Ag2InGaTe4 in I-42m, (100) surface, 15.7 Å film by PBEsol -> computed direct band gap 0.636 eV [measured: AgGa0.5In0.5Te2 (alloy, I-42d): band gap 1.14 eV (film, optical absorption)]